Computed values

## PtNi6Ge in P-6m2, neutral Pt-on-Ni antisite (site 1 of 2), 24-atom cell
PBEsol+DMFT results
maximum long-time d-shell magnetic moment in the paramagnetic phase: 0.221 μ_B
largest instantaneous d-shell moment m_inst: 1.027 μ_B

## BiGaO3 in R-3, (11-20) surface, 10.3 Å film
HSE06 hybrid DFT results
calculated smallest direct gap: 4.327 eV

## LaBiO3 in P21/c, neutral Bi vacancy, 40-atom cell
GGA-PBEsol results
net spin magnetization integrated over the cell: 1 μ_B
maximum site-projected spin moment: 0.189 μ_B

## Al6PAs3Sb2 in No. 156, neutral vacant antimony site (site 1 of 2), 48-atom supercell, referenced to the pure elements
r2SCAN meta-GGA results
remark: doubtful
formation energy E_f: 3.25 eV

## NbWCo4 in P-3m1, Fe substituting for Co (site 1 of 3), 1 in 24
GGA-PBEsol results
electronic density of states near the Fermi level (within about 0.4 eV): 1.448 states/eV per atom
spin polarization near the Fermi level: -3.31 %
net spin magnetization integrated over the cell: 4.337 μ_B
maximum site-projected spin moment: 1.411 μ_B

## YV6Sn6 in No. 191, antimony on the tin site (6-fold site), substitution level 1/18
DFT-LDA results
electronic density of states near the Fermi level (within about 0.4 eV): 0.689 states/eV per atom

## Mg2Pt9Sb in No. 123
optB86b-vdW results
electronic density of states near the Fermi level (within about 0.4 eV): 0.625 states/eV per atom

## SbAs3Ag4Se8 in No. 166
DFT-LDA results
remark: doubtful: it includes the strain energy of another functional's geometry
ΔE_f: -0.08 eV atom⁻¹

## HfNb2CN2 (110) surface in No. 107, 6.7 Å slab
PET-OMat-S (machine-learned potential) results
γ_surf: 1.21 J m-2

## CaMnRuGe2 in I-4m2
DFT-LDA results
magnetization M: 0.49 μ_B/atom

## Co6Pt2Ni in C2/m
PET-OMat-S (machine-learned potential) results
B_0: 162 GPa

## Ca9Mg9Pd16Au2Si18 in Cm, close pair
GGA-PBEsol results
electronic density of states near the Fermi level (within about 0.4 eV): 0.418 states/eV per atom

## NaAg2TlSe2 in No. 164
SevenNet-0 (machine-learned potential) results
Voigt–Reuss–Hill shear modulus: 6.40 GPa
Young's modulus (Voigt–Reuss–Hill average): 17.85 GPa
C11: 59.31 GPa
C12: 48.12 GPa
C13: 18.57 GPa
C33: 22.45 GPa

## Ti3V2C5 in C2/m
GFN1-xTB (tight binding) results
Voigt–Reuss–Hill shear modulus: 126.2 GPa
Young's modulus (Voigt–Reuss–Hill average): 324.7 GPa
Hill-averaged Poisson ratio: 0.287
polycrystalline longitudinal elastic wave velocity v_l: 8.713 km/s
S-wave velocity of the polycrystalline material: 4.763 km/s
elastic-constant Debye temperature T_D: 756.8 K

## WC-type NbN, zinc on the niobium site, 25% Zn doping
r2SCAN meta-GGA results
electronic density of states near the Fermi level (within about 0.4 eV): 0.430 states/eV per atom

## orthorhombic ZnGeN2 in Pna21
SevenNet-0 (machine-learned potential) results
cell volume per atom: 11.7 A^3/atom
lab value: volume 11.40 Å³/atom (diffraction)

## CaNi2SiAs in No. 107, neutral arsenic self-interstitial, supercell size: 25 atoms
HSE03 results
electronic density of states near the Fermi level (within about 0.4 eV): 0.338 states/eV per atom

## VPt14Zn in No. 123
r²SCAN+D3(BJ)-ATM results
electronic density of states near the Fermi level (within about 0.4 eV): 1.039 states/eV per atom

## CoTi2S4 in C2/m, (001) surface, 5.1 Å film
HSE06 hybrid DFT results
remark: doubtful: it includes the strain energy of another functional's geometry
γ_surf: 1.47 J m-2

## YbVO4 in I41/amd
HSE06 hybrid DFT results
maximum site-projected spin moment: 0.952 μ_B

## CuAl2-type AgIn2, tantalum on the indium site, substitution level 1/16
r²SCAN+SOC results
electronic density of states near the Fermi level (within about 0.4 eV): 0.433 states/eV per atom

## La6Ag5Al in Cmmm, (010) surface, 8.0 Å film
HSE06 hybrid DFT results
remark: doubtful: it includes the strain energy of another functional's geometry
γ_surf: 0.74 J m-2

## Ca2Cu4Si3P in No. 99
AM05 results
electronic density of states near the Fermi level (within about 0.4 eV): 0.262 states/eV per atom

## Sc8As3Se4 in No. 12, sulfur on the selenium site (site 1 of 3), 12.5% S doping
HSE06 hybrid DFT results
electronic density of states near the Fermi level (within about 0.4 eV): 0.359 states/eV per atom

## VNbO4 in No. 60
HSE06 hybrid DFT results
magnetization M: 0.33 μ_B/atom

## ThPdPb in No. 216
HSE06 hybrid DFT results
calculated widest band gap in the vicinity of the Fermi level: 0.444 eV
calculated energy separation between the highest filled and lowest empty states: 0.444 eV

## Sc2Fe3Ir in No. 166
MVS results
electronic density of states near the Fermi level (within about 0.4 eV): 0.439 states/eV per atom
spin polarization near the Fermi level: -19.75 %
maximum site-projected spin moment: 2.785 μ_B

## ordered Cd0.8Hg0.2Se0.4Te0.6 (010) surface in No. 160, 4.5 Å slab
HSE06 hybrid DFT results
γ_surf: 0.17 J m-2

## SrCoO2Br in No. 63, neutral interstitial lithium, supercell size: 30 atoms
r2SCAN meta-GGA results
largest displacement of a host atom: 0.295 angstrom

## Cr8Sn in No. 139
r2SCAN meta-GGA results
electronic density of states near the Fermi level (within about 0.4 eV): 0.691 states/eV per atom

## Ti2CAs (11-20) surface in No. 166, 9.5 Å slab
BEEF-vdW results
remark: doubtful: it includes the strain energy of another functional's geometry
γ_surf: 1.81 J m-2

## Zn2Mo3O8 in No. 186, tin on the zinc site (4-fold site), substitution level 1/4
GGA-PBEsol results
remark: doubtful: this method may have relaxed the cell to another structure than the given one
energy of substitution: 2.28 eV